Q: What does HSE06@PBE give for an ultrathin sheet of InGaS2 (2L, parallel orientation, S eclipsing S)?
A: The calculated band gap is 2.42 eV.

Task: estimate the DFT-LDA result for anatase (TiO2).
Answer: average volume per atom 11.1 Å³/atom
Experiment gives it a volume of 12.01 Å³/atom (diffraction).

Task: estimate the PET-MAD-S 1.6 (machine-learned potential) result for rhombohedral CdHgSTe in R3m.
Answer: C44 13.63 GPa, maximum zone-centre phonon frequency ω_max of the modelled cell 238.6 cm^-1, isotropic Poisson ratio (VRH) 0.355, polycrystalline longitudinal sound velocity 3.192 km s⁻¹, transverse elastic wave velocity in the polycrystal 1.515 km s⁻¹ and Debye temperature Θ_D from the average sound velocity 162.7 K

Q: What does DFT (PBEsol) give for an ultrathin sheet of GeC (bilayer, parallel stacking, C over Ge) (remark: doubtful)?
A: The electron affinity (EA) is 2.60 eV.